| crystal | space group | case | observed | method | remark | result |
|---|---|---|---|---|---|---|
| zircon-type hafnium orthosilicate(110) surface | - | 7.0-Å-thick slab | - | HSE06@PBE | - | ionization potential 9.1 eV |
| CdZn2O3 | P3m1 | - | - | SCAN | - | computed largest gap near EF 0.376 eV; computed energy separation between the highest filled and lowest empty states 0.376 eV |
| Ti2RuCu(110) surface | P4/mmm, no. 123 | 6.5-Å-thick slab | - | DFT (PBEsol) | - | computed Eg 0.0 eV |
| HfZrH4 | C2/m | - | - | DFT (LDA) | - | density of states within about 0.2 eV of the Fermi energy 0.199 states/eV per atom |
| SrCuP | P63/mmc, no. 194 | Si_P center, 1 out of 8 | - | DFT (r2SCAN) | - | a-axis lattice constant 4.102 Å; length of lattice vector c 8.630 Å; ⟨d⟩ from the doped site to its 3 NNs 2.371 Å; relative variation of the volume per atom 1.153 % |
| ZnCd3Se4 | I-42m, no. 121 | - | - | PBE+D3(BJ) | - | arithmetic mean of the Voigt and Reuss shear moduli 15.60 GPa; Hill-averaged Young's modulus 40.32 GPa |
| In5AlN6 | P3m1, no. 156 | V_In^{0} center (site 1 of 5), relative to the pure elements, supercell of 36 atoms | - | SevenNet-0 (machine-learned potential) | - | defect formation energy 6.2 eV |
| PbSnSTe | Cm, no. 8 | - | - | DFT (PBEsol) | doubtful: the gap is so narrow that the bands may be crossed or inverted | computed Eg 0.1 eV |
| rock-salt PbSe | Fm-3m | - | smallest direct gap = 0.29 eV (rocksalt, 300 K, direct) | DFT (PBE) | - | computed minimum direct band gap 0.165 eV |
| Cu2H | C2/m, no. 12 | B_i^{0} center, supercell size: 36 atoms | - | r2SCAN+D3(BJ)-ATM | - | density of states within about 0.4 eV of the Fermi energy 0.163 states/eV per atom |
| demicheleite-(Cl) (bismuth sulfide chloride) | Pnma, no. 62 | P_S center, P doping level: 12.5% | - | r2SCAN+D3(BJ) | - | a-axis lattice constant 7.757 Å; b lattice parameter 3.994 Å; length of lattice vector c 10.01 Å; ⟨d⟩ from the doped site to its 3 NNs 2.682 Å; relative variation of the volume per atom 0.304 % |
| SnGeS2(010) surface | Cm, no. 8 | 5.8-Å-thick slab | - | DFT (LDA) | - | computed minimum direct band gap 0.445 eV |
| indium monobismuthide | P4/nmm, no. 129 | - | volume = 29.88 Å³/atom (diffraction) | PET-OMAD-S (machine-learned potential) | - | mean atomic volume 29 Å³/atom |
| ZrTiSi2 | Pmn21, no. 31 | - | - | rev-vdW-DF2 | - | density of states within about 0.2 eV of the Fermi energy 0.294 states/eV per atom |
| BiSbSe3 | R3m, no. 160 | nanosheet, N = 2 layers | - | PBE+D3(BJ) | doubtful | ionization potential 5.4 eV |
| M'-yttrium orthotantalate | - | - | - | DFT (PBE) | - | separation of the closest pair of atoms 1.886 Å |
| Ge3SiO8 | P2/m, no. 10 | V_Ge^{0} center (site 1 of 2), relative to the pure elements, supercell of 48 atoms | - | DFT (LDA) | doubtful: it includes the strain energy of another functional's geometry | defect formation energy 12.1 eV |
| PtAuGe8 | C222, no. 21 | - | - | DFT (PBEsol) | - | mean atomic volume 18 Å³/atom |
| Na4SSe | P4/mmm, no. 123 | - | - | LAK | doubtful: it includes the strain energy of another functional's geometry | E_f -1.3 eV atom⁻¹ |
| Mo2SeS3 | Cm, no. 8 | - | - | r2SCAN+rVV10 | - | computed minimum direct band gap 1.553 eV |
| In2SeS | P3m1, no. 156 | nanosheet, N = 3 layers | - | PBE+D3(BJ) | - | energy of cleavage 0.3 J/m^2 |
| 4H-carborundum | P63mc, no. 186 | Al_Si center (site 2 of 2), 1 out of 16 | - | DFT (PBE) | doubtful: it includes the strain energy of another functional's geometry | substitution energy E_sub 1.7 eV |
| LiCuS2 | Pnnm | - | - | DFT (PBE) | - | computed Eg 0.5 eV |
| HfSSe | P3m1, no. 156 | - | - | RPBE | - | computed Eg 0.6 eV |